We ran PET-OMat-S (machine-learned potential) on CaPtTe (I41md) and found that its elastic constant C44 is 7.43 GPa, its Poisson's ratio from the Hill-averaged bulk and shear moduli is 0.400, its polycrystalline longitudinal sound velocity is 3.211 km/s, its polycrystalline transverse sound velocity is 1.310 km/s and its θD from the mean sound velocity is 150.1 K.
When Co2AgAl (P3m1) (+2% uniaxial strain along [1-100]) is calculated with EAM (force field) (remark: without LO-TO splitting), the top zone-centre optical mode is 295 cm^-1.
When CuAgSn (R-3m) is calculated with HSE06, the enthalpy of formation is 0.07 eV atom⁻¹.
We ran HSE12 on Ni2Ga2Al (P-3m1) (+1% biaxial strain in the (0001) plane) (remark: doubtful) and found that its elastic strain energy is 2.650 meV/atom.
Measurements on unstrained NiSnF6 (R-3) find a = 5.15 Å (powder, uncertain last digit). When NiSnF6 (R-3) (-3% uniaxial strain along [0001]) is calculated with HSE06, the cell parameter a is 5.387 Å, the unit cell dimension c is 13.36 Å, the crystallographic density Dx is 4.323 g cm⁻³, the average distance from each atom to its closest neighbor is 1.972 Å, the minimum first-shell coordination distance d_min of Sn is 1.967 Å and the largest Sn–ligand distance in the first coordination shell is 1.967 Å.
We ran PBEsol on Si (Ia-3) (-2.4% biaxial strain in the (001) plane) and found that its elastic strain energy is 12.71 meV/atom and its average in-plane stress (tensile positive) is -4.995 GPa.
When In2GaAl2As5 (Imm2) is calculated with PET-MAD-S 1.6+D3(BJ) (machine-learned potential), the average volume per atom is 24.6 A^3/atom.
When Li2InGaTe4 (I-4) is calculated with r2SCAN+D3(BJ), the enthalpy of formation is -0.75 eV atom⁻¹.
When In7Sn2 (P-31m) (+1.6% biaxial strain in the (11-20) plane) is calculated with r2SCAN, the density of electronic states g(E) within roughly 0.2 eV on either side of the Fermi level is 0.435 states/eV per atom, the elastic strain energy is 2.954 meV/atom and the average in-plane stress (tensile positive) is 1.190 GPa.
When SrAgAuAl3 (P63/mmc) is calculated with r2SCAN+SOC (remark: doubtful: it includes the strain energy of another functional's geometry), the enthalpy of formation is -0.46 eV atom⁻¹.
When Ti4AuIn3 (P4/mmm) is calculated with r2SCAN, the enthalpy of formation is -0.29 eV atom⁻¹.
When CdZnSeTe (Cc) is calculated with LDA (remark: without LO-TO splitting), the top zone-centre optical mode is 222 cm^-1.
When LuHfSbO6 (P312) is calculated with TASK (remark: doubtful), the harmonic mean of the directional hole effective masses is 2.851 m0.
We ran PET-MAD-S 1.6 (machine-learned potential) on MgLa4Al (P4/mmm) (remark: doubtful: it relaxed to a cell whose proportions differ from the given one's by over 8%) and found that its average volume per atom is 31.1 A^3/atom.
We ran LAK on Ga4NP2As (P-4m2) and found that its calculated smallest direct gap is 0.920 eV.
When YZrCu2Ga2 (P-6m2) is calculated with r2SCAN-L, the calculated bandgap energy is 0.00 eV.